Simulation summary

UIr [P2$_{1}$/c] (+4.5% strain along the [010] axis, no transverse cell relaxation) was studied in PBEsol, where its density of states within about 0.4 eV of the Fermi level equals 2.540 states/eV per atom, its spin polarisation near the Fermi level equals 51.35 %, its largest spin moment on one atom equals 1.380 μB, its energy relative to the unstrained cell equals 19.09 meV/atom and its uniaxial stress, positive in tension equals 6.762 GPa. Experiment gives unstrained UIr (P21/c) an ordered moment of 0.6 μB (for U).
Within HSE06, La6As2P3Te [C2/m] is found to have a density of states within about 0.4 eV of the Fermi level of 0.196 states/eV per atom.
MgCu2ZnO4 [C2] was studied in r2SCAN, where its density of states within about 0.4 eV of the Fermi level equals 0.186 states/eV per atom, its spin polarisation near the Fermi level equals -7.76 %, its largest spin moment on one atom equals 0.643 μB and its energy relative to the Pmm2 order with 100% unlike pairs equals -0.231 meV/atom.
Rh$_{4}$Pt$_{6}$NiRu [P-1] (at the lattice parameters of Rh$_{4}$Co$_{6}$NiRu) was studied in HSE06, where its density of states within about 0.4 eV of the Fermi level equals 0.854 states/eV per atom.
Al$_{2}$Ga$_{2}$N$_{2}$PAs [Pm] was studied in LDA, where its density of states within about 0.4 eV of the Fermi level equals 0.093 states/eV per atom.
LiNbIrAl [P4/nmm] was studied in r2SCAN, where its density of states within about 0.4 eV of the Fermi level equals 0.363 states/eV per atom and its energy relative to the F-43m order equals 228.2 meV/atom.
CaCu2O3 [Pmmn] (-3% uniaxial strain along [100]) was studied in LDA, where its density of states within about 0.4 eV of the Fermi level equals 0.293 states/eV per atom.
Al$_{4}$B$_{2}$P$_{5}$Sb [P3m1] was studied in AM05 (remark: doubtful), where its density of states within about 0.4 eV of the Fermi level equals 0.124 states/eV per atom.
Within r2SCAN, Nb$_{2}$IrAl$_{3}$ [P6$_{3}$/mmc] is found to have a density of states within about 0.4 eV of the Fermi level of 0.511 states/eV per atom.
LaZnAlGaPb [P4mm] was studied in r2SCAN, where its density of states within about 0.4 eV of the Fermi level equals 0.461 states/eV per atom.
Sr$_{3}$Au$_{6}$Zn$_{3}$AlGa$_{2}$ [F222] (-1.5% equibiaxial strain in (010)) was studied in SOGGA, where its density of states within about 0.4 eV of the Fermi level equals 0.458 states/eV per atom.
Within PBEsol, Hf$_{2}$VWNi$_{2}$Si$_{6}$ [Cm] (remark: doubtful: the average over energy may be far from the value at the Fermi level itself, and can even change the other way) is found to have a density of states within about 0.4 eV of the Fermi level of 0.508 states/eV per atom.
Within HSEsol+SOC, Pd6AuCu2Sn3 [Pmmm] (-1.5% biaxial strain in the (010) plane) is found to have a density of states within about 0.4 eV of the Fermi level of 0.365 states/eV per atom.
Within r2SCAN, La$_{6}$SbBi$_{5}$ [C2/m] (-0.75% [100] uniaxial strain) is found to have a density of states within about 0.4 eV of the Fermi level of 0.121 states/eV per atom, an energy relative to the unstrained cell of 0.439 meV/atom and a uniaxial stress, positive in tension of -0.487 GPa.
Within r2SCAN, ordered TaTiS$_{3}$Te$_{0.5}$Se$_{0.5}$ [Cm] is found to have a density of states within about 0.4 eV of the Fermi level of 0.469 states/eV per atom.
BaSnCuSe$_{3}$ [P2$_{1}$/m] (+2% equibiaxial strain in (010)) was studied in AM05, where its density of states within about 0.4 eV of the Fermi level equals 0.482 states/eV per atom.
NbSn$_{2}$PtS$_{8}$ [P2/m] was studied in LAK, where its density of states within about 0.4 eV of the Fermi level equals 0.276 states/eV per atom.
Within PBEsol, Ta$_{4}$Co$_{7}$Ag [R-3m] is found to have a density of states within about 0.4 eV of the Fermi level of 1.359 states/eV per atom, a spin polarisation near the Fermi level of -4.08 % and a largest spin moment on one atom of 0.221 μB.
Within r2SCAN, Ca4ZnCu5Ga2 [Amm2] is found to have a density of states within about 0.4 eV of the Fermi level of 0.409 states/eV per atom.
Within PBEsol, Ag$_{5}$Cu$_{4}$Ge$_{2}$Sb [P3m1] is found to have a density of states within about 0.4 eV of the Fermi level of 0.345 states/eV per atom.
MnFe$_{3}$Ni$_{12}$ [P4/mmm] (at the lattice parameters of MnPd$_{3}$Ni$_{12}$) was studied in r2SCAN, where its density of states within about 0.4 eV of the Fermi level equals 0.562 states/eV per atom, its spin polarisation near the Fermi level equals -47.45 %, its shear modulus (Hill average) equals 89.99 GPa, its Young's modulus (Hill average) equals 225.6 GPa, its elastic constant C11 equals 228.1 GPa and its elastic constant C12 equals 115.8 GPa.
Within HSE06, MnFeSn [Pnma] (-2.4% equibiaxial strain in (001)) is found to have a density of states within about 0.4 eV of the Fermi level of 0.321 states/eV per atom, a spin polarisation near the Fermi level of -23.64 % and a largest spin moment on one atom of 3.787 μB.
Within PBEsol, ordered Ta$_{0.5}$Nb$_{0.5}$N [P-3m1] is found to have a density of states within about 0.4 eV of the Fermi level of 0.278 states/eV per atom.
SnMo$_{3}$SSe$_{7}$ [Pm] was studied in r²SCAN-L, where its density of states within about 0.4 eV of the Fermi level equals 0.255 states/eV per atom.